| formula | space group | system | theory | V/N [Å³ per atom] | experiment |
|---|---|---|---|---|---|
| MgSc₂C₂ | P-6m2, #187 | +0.5% biaxial strain in the (0001) plane | PBE | 15.9 | - |
| orthorhombic lanthanum indate | Pnma, #62 | +1% biaxial strain in the (001) plane | PET-MAD-S 1.6 (machine-learned potential) | 14.2 | unstrained LaInO3 (Pnma): volume = 13.97 Å³/atom (295 K, diffraction) |
| KLi2BN2 | I4/mmm | - | LDA | 11.0 | - |
| ScInO₂Se | P2/m, #10 | at 15 GPa | PET-OMAD-S (machine-learned potential) | 14.5 | - |
| Na₆CS | P-6m2, #187 | - | MACE-MPA-0 (machine-learned potential) | 22.0 | - |
| CoNi₃Si₈ | R-3m, #166 | - | LDA | 12.6 | - |
| CSi₅ | C2/m, #12 | - | PET-OMat-S (machine-learned potential) | 16.7 | - |
| LiYAgP₂ | Pmmm, #47 | +2% uniaxial strain along [010] | PET-MAD-S 1.6 (machine-learned potential) | 17.5 | - |
| ordered Sc₀.₅In₀.₂₅Ga₀.₂₅N | P3m1, #156 | P3m1 order with 30% unlike pairs | PBE | 14.3 | - |
| Ti₂W₃ | Fmmm, #69 | -2.25% biaxial strain in the (010) plane | PBE+D3(BJ) | 15.3 | - |
| ordered In₀.₂₅Ga₀.₇₅N | P-4m2, #115 | +2.4% biaxial strain in the (001) plane | SevenNet-l3i5 (machine-learned potential) | 13.0 | - |
| silicon carbide (SiC) | P3m1, #156 | - | Tersoff (force field) | 10.4 | SiC (R3m): volume = 10.33 Å³/atom (diffraction) |